{"compound": "IrCuSn4", "space_group": "P4/mmm", "method": "GGA-PBEsol", "remark": "doubtful", "intraband plasma energy for polarisation parallel to the c axis [eV]": 5.681}
{"compound": "BGaNSb", "space_group": "P3m1", "system": "+3.6% biaxial strain in the (0001) plane", "method": "GGA-PBEsol", "remark": "doubtful", "intraband plasma energy for polarisation parallel to the c axis [eV]": 1.807, "ρλ along the c-axis [10⁻¹⁶ Ω m²]": 78.20}
{"compound": "AgLuSn", "space_group": "P6₃mc", "method": "r²SCAN", "remark": "doubtful", "intraband plasma energy for polarisation parallel to the c axis [eV]": 1.503}
{"compound": "Al₃Pt", "space_group": "P3̄m1", "method": "r²SCAN", "remark": "doubtful", "intraband plasma energy for polarisation parallel to the c axis [eV]": 6.070}
{"compound": "delafossite CoO₂Pd", "space_group": "R3̄m", "system": "at 5 GPa", "experiment": "CoO2Pd (R-3m) at ambient pressure: plasma energy 0.285 eV (single crystal, along c, 295 K, polarized reflectance)", "method": "r2SCAN+rVV10", "remark": "doubtful", "intraband plasma energy for polarisation parallel to the c axis [eV]": 0.242}
{"compound": "Pd₃ScZn₂", "space_group": "P4/mmm", "method": "r²SCAN", "remark": "doubtful", "intraband plasma energy for polarisation parallel to the c axis [eV]": 2.907, "ρλ along the c-axis [10⁻¹⁶ Ω m²]": 36.67}
{"compound": "Cd₂InN", "space_group": "R3̄m", "method": "r²SCAN", "remark": "doubtful", "intraband plasma energy for polarisation parallel to the c axis [eV]": 3.678, "ρλ along the c-axis [10⁻¹⁶ Ω m²]": 20.57}
{"compound": "Cu₂SrZn₂Zr", "space_group": "P3̄m1", "method": "GGA-PBEsol", "remark": "doubtful", "intraband plasma energy for polarisation parallel to the c axis [eV]": 1.897, "ρλ along the c-axis [10⁻¹⁶ Ω m²]": 50.33}
{"compound": "La3Ge", "space_group": "I4/mmm", "method": "GGA-PBEsol", "remark": "doubtful", "intraband plasma energy for polarisation parallel to the c axis [eV]": 4.741}
{"compound": "AlZnZr₂", "space_group": "I4/mmm", "method": "GGA-PBEsol", "remark": "doubtful", "intraband plasma energy for polarisation parallel to the c axis [eV]": 3.193}
{"compound": "AgCu₂Ti", "space_group": "I4/mmm", "system": "on the lattice of TiRhCu2", "method": "GGA-PBEsol", "remark": "doubtful", "intraband plasma energy for polarisation parallel to the c axis [eV]": 2.039}
{"compound": "As₂Pt₂Sr", "space_group": "I4/mmm", "method": "GGA-PBEsol", "remark": "doubtful", "intraband plasma energy for polarisation parallel to the c axis [eV]": 3.606}
{"compound": "GaNTi₂", "space_group": "R3̄m", "method": "GGA-PBEsol", "intraband plasma energy for polarisation parallel to the c axis [eV]": 3.694, "directionally averaged resistivity–mean free path product [10⁻¹⁶ Ω m²]": 15.93, "ρλ perpendicular to the c-axis [10⁻¹⁶ Ω m²]": 16.44, "ρλ along the c-axis [10⁻¹⁶ Ω m²]": 15.01, "ΔE relative to P63/mmc [meV/atom]": 48.65, "VRH Poisson's ratio": 0.243}
{"compound": "Ge₂Sb₂TiZr", "space_group": "P4mm", "method": "GGA-PBEsol", "remark": "doubtful", "intraband plasma energy for polarisation parallel to the c axis [eV]": 2.232, "ρλ along the c-axis [10⁻¹⁶ Ω m²]": 57.23}
{"compound": "BaCu₂Ga₂Sr", "space_group": "P3̄m1", "system": "on the lattice of BaSrPd2Ga2", "method": "GGA-PBEsol", "remark": "doubtful", "intraband plasma energy for polarisation parallel to the c axis [eV]": 3.296}
{"compound": "Hf2NbZn", "space_group": "P4/mmm", "method": "r²SCAN", "remark": "doubtful", "intraband plasma energy for polarisation parallel to the c axis [eV]": 3.544}